First-principles data

1. Ga4Al3N4P3 [Cm]: PET-MAD-S 1.6+D3(BJ) (machine-learned potential) formation energy from the elements -0.70 eV per atom
2. B2 MnNi [Pm3̄m]: SevenNet-0 (machine-learned potential) V/N 12.4 Å3/atom; vs expt.: volume = 13.23 Å³/atom (diffraction)
3. Hf7ZrC4N4 [Fmm2], neutral Hf vacancy (site 4 of 5), 32-atom cell: PBE density of states within about 0.4 eV of the Fermi energy 0.155 states/eV per atom
4. Cd₃SSe₂ [Cc]: r2SCANh computed bandgap 1.75 eV
5. ordered Ge₀.₇₅Sn₀.₂₅ [P3m1], Al_Ge center (next to 1 Ge and 3 Sn), 1 in 27: PBE density of states within about 0.4 eV of the Fermi energy 0.135 states/eV per atom
6. Ba₂HfO₃S₃Zr [Cmmm]: SevenNet-0 (machine-learned potential) V/N 20.4 Å3/atom
7. beta′-MoO3 [P21/c], neutral O vacancy (site 2 of 6), 32-atom cell, Mo-rich: LDA (remark: doubtful: it includes the strain energy of another functional's geometry) E_form 0.74 eV
8. MoNi₄V [C2/m], (100) facet, 6.3 Å film: PBEsol (remark: doubtful: it includes the strain energy of another functional's geometry) surface energy σ 2.59 J/m^2
9. HfVO4 [Cmmm], neutral O vacancy (next to 2 Hf and 1 V), 24-atom cell, from the pure elements: BLYP (remark: doubtful: it includes the strain energy of another functional's geometry) E_form 4.96 eV
10. BaMn₂Sb₂ [I4/mmm], (101) facet, 8.4 Å film: LDA (remark: not the ground state) workfunction 3.39 eV
11. ordered Cs₀.₈₇₅K₀.₁₂₅F [Fm3̄m]: PBEsol mixing energy relative to CsF and KF in the Fm3̄m structure 12.61 meV per atom
12. LaO₈Ta₂Y [C2]: PBE computed bandgap 3.97 eV
13. Mo3ReTe8 [Pmm2], neutral Te vacancy (site 4 of 4), 24-atom cell, from the pure elements: optB88-vdW (remark: doubtful: it includes the strain energy of another functional's geometry) E_form 2.59 eV
14. O₄TaW [Cmmm], (100) facet, 10.5 Å film: PBEsol workfunction 4.31 eV
15. NaTl-type CdLi [Fd3̄m]: PBE V/N 19.1 Å3/atom
16. AlN (aluminium nitride) [F4̄3m], (110) facet, 4.6 Å film: PBE VBM depth below vacuum 5.16 eV; vs expt.: AlN (P63mc): ionisation energy = 9.5 eV (air-exposed epitaxial film, unchanged after sputter and anneal, synchrotron ARUPS)